SiC [P3m1], +0.75% shear strain between [11-20] and [0001]; MVS; calculated energy gap 2.2 eV [lab value: unstrained SiC (phase not stated): band gap = 2.3 eV (298 K, one of two polymorphs)]
orthorhombic In₄BPAs₄ [Imm2, No. 44]; HSE; calculated energy gap 0.4 eV
rhombohedral ordered Hg₀.₆Cd₀.₄S [R3̄m, No. 166]; HSE; calculated energy gap 0.0 eV
ZnInPTe [R3m], on the lattice of ZnInPSe; HSE; calculated energy gap 1.7 eV
triclinic Sb₆SeS₅ [P1, No. 1], at 1 GPa; HSE06+D3(BJ); calculated energy gap 0.0 eV
C13H16Ru [P-1], at 4 GPa; LDA; calculated energy gap 3.0 eV
tetragonal ZrPd₈ [I4/mmm, No. 139], at 2 GPa; r²SCAN; calculated energy gap 0.0 eV
tetragonal ZrNiGe [P4/nmm, No. 129]; optPBE-vdW; calculated energy gap 0.0 eV
trigonal InGa₇Se₅S₃ [P3m1, No. 156], -4.5% biaxial strain in the (0001) plane, other dimensions held; rev-vdW-DF2; calculated energy gap 1.3 eV
orthorhombic MgLa₃O [Pmmm, No. 47]; r²SCAN; calculated energy gap 0.0 eV
triclinic Ge₄RuP₄ [P1, No. 1]; WC; calculated energy gap 1.0 eV
tetragonal MgRh₄ZnGa₂ [P4/mmm, No. 123], P4/mmm order with 67% unlike pairs; GGA-PBEsol; calculated energy gap 0.0 eV
monoclinic HfZrTiSe₆ [Cm, No. 8]; r2SCAN+D3(BJ); calculated energy gap 0.3 eV
tetragonal Sm₂CrMoO₈ [I4̄m2, No. 119], +1.5% uniaxial strain along [001]; r²SCAN; calculated energy gap 0.0 eV
rhombohedral Pb₄Si₃ [R3m, No. 160], on the lattice of Sn4Si3; HSEsol; calculated energy gap 0.0 eV
MgCu2ZnO4 [Pmm2], Pmm2 order with 100% unlike pairs; PBEsol+DMFT; calculated energy gap 2.6 eV
Pb3S2Te [P-3m1], P3m1 order with 33% unlike pairs; mBEEF; calculated energy gap 0.8 eV
trigonal Hf₂Zr₂NbS₁₀ [P3m1, No. 156]; LDA; calculated energy gap 0.0 eV
Zr2TiCo2Si3 [Cmc21], +1% biaxial strain in the (001) plane; HSE; calculated energy gap 0.0 eV
trigonal Hf₂W₇ [P3̄m1, No. 164]; BEEF-vdW; calculated energy gap 0.0 eV
Ti3Co2Al3 [P-62m]; GGA-PBEsol; calculated energy gap 0.0 eV
tetragonal Ta₄Pt₅Pd [P4/mmm, No. 123], +4.5% uniaxial strain along [100], other dimensions held; HSE; calculated energy gap 0.0 eV
rhombohedral Mg₂Be₂ZnTe₅ [R3m, No. 160], at 0.5 GPa; HSE; calculated energy gap 0.0 eV
AsS [C2/c]; PBEsol+D3; calculated energy gap 1.5 eV [lab value: AsS (P21/c): band gap = 2.4 eV (single crystal, photoconductivity threshold)]